DFT results

* SrSiO3 (space group P-1): r²SCAN unit cell dimension a 6.944 Å, lattice constant b 6.957 Å, unit-cell parameter c 9.706 Å; vs lab value: a = 6.874, b = 6.894, c = 9.717 Å (on the paper's own axes)
* (11-20)-oriented PtMnBaO6 surface (space group P312), 7.7-Å-thick slab: r²SCAN (remark: doubtful) net magnetization 0.26 Bohr magnetons per atom
* NiFe2Hf3 (space group P4/mmm), neutral missing nickel atom, 24-atom host supercell: r²SCAN density of states within about 0.4 eV of the Fermi energy 0.634 states/eV per atom
* (110)-oriented GaMoTa2 surface (space group P4/mmm), 9.4-Å-thick slab: HSE E_vac − EF 5.01 eV
* Pd2Sc2Ca (space group P4/mbm): DFT-LDA density of states within about 0.4 eV of the Fermi energy 0.863 states/eV per atom
* (10-10)-oriented Bi2ZnSr6 surface (space group P-62m), 7.6-Å-thick slab: DFT-LDA E_vac − EF 1.69 eV
* Y2OBr2 (space group C2/m), 2D slab, 2L: r2SCAN+D3(BJ) VBM depth below vacuum 4.33 eV
* CuZn2P2O8 (space group P-1): BEEF-vdW net magnetization 0.08 Bohr magnetons per atom
* Hg8SeTe7 (space group P-42m), Ga substituting for Hg (next to 1 Se and 3 Te), 12.5% Ga: HSE calculated occupied-unoccupied gap 0.000 eV
* (001)-oriented AgAs2 surface (space group P2_1/c), 15.4-Å-thick slab: PET-OMat-S (machine-learned potential) surface energy γ 0.61 J/m2
* MoCaSiO5 (space group C2/c), indium incorporated on the silicon sublattice, substitution level 1/4: PBEsol+DMFT highest long-lived on-site d-electron moment in the paramagnetic (PM) phase 1.581 Bohr magnetons, max. instantaneous d moment 2.078 Bohr magnetons
* IrTi6Ge2 (space group P-62m), neutral missing titanium atom (14-fold site), 27-atom host supercell: r2SCAN+SOC density of states within about 0.4 eV of the Fermi energy 0.966 states/eV per atom
* Cu3Sr (space group R-3m): r2SCAN+D3(BJ) density of states within about 0.2 eV of the Fermi energy 0.363 states/eV per atom, average Fermi velocity 6.902 10⁵ m/s
* sodium monouranate (Na2UO4) (space group Pbam), (100) surface, 8.5-Å-thick slab: HISS+SOC calculated Eg^dir 4.266 eV
* Pd2V2C (space group R-3m), neutral boron interstitial, 35-atom host supercell, chemical potentials taken from the elemental phases: HSE (remark: doubtful: it includes the strain energy of another functional's geometry) ΔEf -0.52 eV
* (11-20)-oriented SnAuNiSb surface (space group P3m1), 10.3-Å-thick slab: DFT-LDA (remark: doubtful: it includes the strain energy of another functional's geometry) surface energy γ 1.14 J/m2
* Mg2FeRh4Ge (space group P4/mmm), neutral Mg vacancy (site 2 of 2), 32-atom cell: r2SCAN+rVV10 density of states within about 0.4 eV of the Fermi energy 0.327 states/eV per atom, degree of spin polarisation around EF 1.60 %, net spin magnetic moment per cell 18.51 Bohr magnetons, largest on-site spin moment 3.533 Bohr magnetons
* Pt2S2SeTe (space group P3m1), neutral Se vacancy (site 1 of 2), 36-atom cell, from the pure elements: PET-OMAD-S (machine-learned potential) (remark: doubtful: it includes the strain energy of another functional's geometry) ΔEf 1.89 eV
* (100)-oriented β-Cu4Ti surface, 8.9-Å-thick slab: DFT-LDA density of states within about 0.4 eV of the Fermi energy 0.606 states/eV per atom
* In2SeS (space group P-6m2): rev-vdW-DF2 formation energy -0.53 eV atom⁻¹
* ZnRu3Mn3P4 (space group P-6m2): vdW-DF2 density of states within about 0.4 eV of the Fermi energy 0.756 states/eV per atom, degree of spin polarisation around EF -19.93 %, largest on-site spin moment 2.294 Bohr magnetons
* U2SbN2 (space group I4/mmm): DFT-LDA cell volume per atom 17.3 Å3/atom; vs lab value: volume = 18.67 Å³/atom (diffraction)
* InZnSr3 (space group Cmcm): r²SCAN density of states within about 0.2 eV of the Fermi energy 0.622 states/eV per atom
* Rh6LaGe4 (space group P-6m2), silicon incorporated on the germanium sublattice (9-fold site), 25% Si doping: HSE density of states within about 0.4 eV of the Fermi energy 0.271 states/eV per atom